First-principles data

When tetragonal lithium manganese antimonide (LiMnSb2) (P4/nmm, #129) (at the lattice parameters of MgMnSb2) is calculated with AM05, the maximum spin magnetic moment on a single atom is 3.414 μB.

We ran GGA-PBEsol on rutile GeO2 (biaxially strained by -1% in the (001) plane) and found that its V/N is 9 Å³/atom. Experiment gives unstrained GeO2 (P42/mnm) a volume of 9.22 Å³/atom (diffraction).